Calculated properties

Compound; Symmetry; System; Theory; Result; experimental value
Sb2Te3; -; sheet, under -2% of biaxial strain in its plane; PBE; "a 4.224 Å; thickness between the outermost atoms 7.558 Å"; -
Hf2TiCN2; No. 156; -; r2SCAN; "a 3.175 Å; unit cell dimension c 7.690 Å; volumetric mass density 11.00 g/cm^3; mean NN distance 2.204 Å; minimum interatomic distance 2.178 Å"; -
rhombohedral perovskite KNbO3; -; -; PBE; "a 5.735 Å; unit cell dimension c 7.060 Å"; -
InGa2P2As; No. 156; N_P defect (next to 4 Ga), on 1 of 8 sublattice sites; PBEsol; "a 3.947 Å; unit cell dimension c 9.684 Å; doped-site bond distance d_avg, averaged over the 4 nearest neighbours 2.091 Å; ΔV/V (per-atom volumes) -3.954 %"; -
ordered Si0.5Ge0.5; No. 1; -; PBEsol; "a 6.461 Å; b-axis lattice constant 6.774 Å; unit cell dimension c 6.776 Å"; -
Ta2O5; No. 65; N_O defect (site 2 of 3), 2% N-doped; PBE; "a 3.873 Å; b-axis lattice constant 13.14 Å; unit cell dimension c 3.888 Å; doped-site bond distance d_avg, averaged over the 3 nearest neighbours 2.088 Å; ΔV/V (per-atom volumes) 0.236 %"; -
NaAg2; Fd-3m; -; PBE; a 8.019 Å; a = 7.923 Å (quoted from Kienast)
ordered Mg0.5Zn0.5Se; No. 123; Cl_Se defect (next to 4 Mg and 2 Zn), on 1 of 16 sublattice sites; PBE; "a 3.838 Å; unit cell dimension c 5.491 Å; doped-site bond distance d_avg, averaged over the 6 nearest neighbours 2.813 Å; ΔV/V (per-atom volumes) 0.276 %"; -
PdAu2Ag2Sb; No. 115; -; LDA; "a 4.117 Å; unit cell dimension c 7.057 Å"; -
WMoO2S2; No. 187; with -1% equibiaxial strain parallel to (0001) in the ordered crystal's frame; PBE+D3(BJ); "a 2.939 Å; unit cell dimension c 11.30 Å"; -
InVO4-V; -; -; PBE; "a 4.776 Å; b-axis lattice constant 5.720 Å; unit cell dimension c 4.983 Å; volumetric mass density 5.609 g/cm^3; mean NN distance 1.847 Å; interaxial angle β in the conventional cell 91.89 deg"; InVO4 (phase not stated): density 4.61 g/cm³ (crystalline phase)
Mg5Zn2O7; No. 12; -; PBE; "a 10.01 Å; b-axis lattice constant 3.025 Å; unit cell dimension c 9.064 Å; interaxial angle β in the conventional cell 95.68 deg"; -